crystal, space group, system, theory, remark, theoretical minimum vertical band gap [eV], experimental value
α-lithium metaborate, -, "-2.25% uniaxial strain along [001], other dimensions held", HSE06@PBE, -, 7.581, unstrained LiBO2 (P21/c): optical gap 7.56 eV (vacuum-UV transmission cutoff)
zinc blende Si0.5Ge0.5, -, -, hybrid DFT (HSE06), -, 2.846, -
tetragonal TlCuZrN2, "P-4m2, tetragonal", -, hybrid DFT (HSE06), -, 0.185, -
h-BN, P63/mmc, -2% uniaxial strain along [1-100], DFT-PBEsol, doubtful: the cell may not be fully relaxed, 3.531, "BN (hexagonal (layered), P63/mmc): smallest direct gap 6.42 eV (film, 300 K, photocurrent excitation spectroscopy)"
rhombohedral Mn2P2S3Se3, "R3, rhombohedral", -, vdW-DF-cx, -, 1.260, -
orthorhombic tin(II) selenide, "Pnma, orthorhombic", -, GW (G0W0 from PBE), -, 0.954, "smallest direct gap 1.2 eV (orthorhombic, 300 K)"
monoclinic KH2PO3S, "Cm, monoclinic", "+3% biaxial strain in the (100) plane, other dimensions held", HSE06@PBE, -, 5.813, -
defect chalcopyrite CdGa2Te4, I-4, -2% biaxial strain in the (100) plane, HSE06@PBE, -, 1.839, -